Formula & Symmetry & Theory & Remark & E_f [eV per atom] & experiment \\
\hline
Pb2Sb2O5 & P-3m1 & SevenNet-l3i5 (machine-learned potential) & doubtful: it includes the strain energy of another functional's geometry & -0.9 & - \\
lead zinc selenide (PbZn4Se5) & I4/mmm, #139 & MACE-MPA-0 (machine-learned potential) & - & -0.4 & - \\
B8 beryllium sulfide & - & PBE & - & -0.5 & BeS (sphalerite, F-43m): formation enthalpy = -56.1 kcal/mol (powder) \\
PtSi (platinum silicide) & P6_3mc, #186 & LDA & doubtful: it includes the strain energy of another functional's geometry & -0.3 & PtSi (Pnma): formation enthalpy = -120 kJ/mol, or -0.62 eV/atom (298.15 K) \\
Ag1 In1 O6 Si2 & I-42m, #121 & revTPSS & doubtful: it includes the strain energy of another functional's geometry & -1.8 & - \\
TiTe (titanium monotelluride) & Fm-3m, #225 & PBEsol & not the ground state; doubtful & -0.4 & - \\
As2 Ga3 P1 & Cmc2_1, #36 & optB86b-vdW & doubtful: it includes the strain energy of another functional's geometry & -0.3 & - \\
RbOs2S6 & Fd-3m & PBEsol & doubtful: it includes the strain energy of another functional's geometry & -0.1 & - \\